{"formula": "BaPbO3", "sg": "Imma", "xc": "DFT (PBE)", "longest O bond length in the first coordination shell [angstrom]": 2.214}
{"formula": "Se", "sg": "Pm-3m", "case": "at 1 GPa", "xc": "DFT (r2SCAN)", "mass per unit volume [g cm⁻³]": 5.972, "mean nearest-neighbour (NN) spacing [angstrom]": 2.800, "min. NN distance for Se [angstrom]": 2.800, "measured": "Se (phase not stated) at ambient pressure: density = 4.79 g/cm³ (one of several solid forms)"}
{"formula": "4H-silicon carbide", "case": "(0001)-plane biaxial strain: +1%", "xc": "DFT (PBEsol)", "remark": "without LO-TO splitting", "highest optical phonon frequency at Γ [cm-1]": 896, "measured": "unstrained SiC (3C (zinc blende), F-43m): highest zone-centre phonon = 797.5 cm⁻¹ (292 K, FTIR reflectance)"}
{"formula": "RuIrGeSi", "sg": "P4mm", "case": "+1% biaxial strain in the (001) plane, other dimensions held", "xc": "DFT (PBE)", "electronic density of states near the Fermi level (within about 0.2 eV) [states/eV per atom]": 0.554, "mean carrier speed at the Fermi energy [10⁵ m/s]": 4.312, "E(ε) − E(0) [meV/atom]": 4.096, "mean in-plane normal stress in the tension-positive convention [GPa]": 4.598}
{"formula": "Si4C3Ge", "sg": "Pm, monoclinic", "case": "(001)-plane biaxial strain: -2%", "xc": "r2SCAN+D3(BJ)-ATM", "theoretical energy band gap [eV]": 0.00}
{"formula": "HfZrSi2O8", "sg": "C2/m, monoclinic", "xc": "PBE+D3(BJ)", "formation energy per atom [eV per atom]": -2.91}
{"formula": "ZrTa2NbN4", "sg": "Cmmm", "case": "at 3 GPa", "xc": "DFT (PBE)", "electronic density of states near the Fermi level (within about 0.2 eV) [states/eV per atom]": 0.384}
{"formula": "Ni4GeSi3", "sg": "P21", "case": "at 8 GPa", "xc": "DFT (PBE)", "electronic density of states near the Fermi level (within about 0.4 eV) [states/eV per atom]": 0.264}
{"formula": "InS (indium monosulfide)", "sg": "C2/m, monoclinic", "case": "at the lattice parameters of InSe", "xc": "PBE0", "theoretical E_g (direct) [eV]": 2.604, "measured": "unstrained InS (Pnnm): smallest direct gap = 2.44 eV (single crystal, 300 K, optical measurements)"}
{"formula": "SnGeSb4Te8", "case": "two-dimensional crystal, +2% uniaxial strain along the shortest lattice vector, other dimensions fixed", "xc": "rev-vdW-DF2", "IP [eV]": 4.88}
{"formula": "Cu2FI", "sg": "P3m1", "xc": "DFT (PBEsol)", "lowest zone-center optical phonon frequency (negative if imaginary) [cm-1]": -112.2}
{"formula": "GeSi5", "sg": "I-4m2, tetragonal", "case": "(001) biaxial strain, ε_∥ = -2.25%, ε_⊥ = 0", "xc": "GFN1-xTB (tight binding)", "lowest zone-center optical phonon frequency (negative if imaginary) [cm-1]": 87.27}